{"formula": "NiSi2P3", "sg": "Cm", "case": "Cm order", "xc": "DFT-HSE06", "remark": "doubtful: it includes the strain energy of another functional's geometry", "ΔHf [eV/atom]": -0.24}
{"formula": "intermetallic Ta7Mo", "sg": "I4/mmm", "xc": "LAK", "electronic DOS in a window of about ±0.2 eV centered on the Fermi energy [states/eV per atom]": 1.117}
{"formula": "intermetallic Mg5Ni6Al", "sg": "Immm", "xc": "r2SCAN+rVV10", "mean atomic volume [Å³ per atom]": 13.2}
{"formula": "SnO", "sg": "Pca21", "xc": "rev-vdW-DF2", "mean atomic volume [Å³ per atom]": 19.5, "measured": "SnO (P4/nmm): volume = 17.46 Å³/atom (diffraction)"}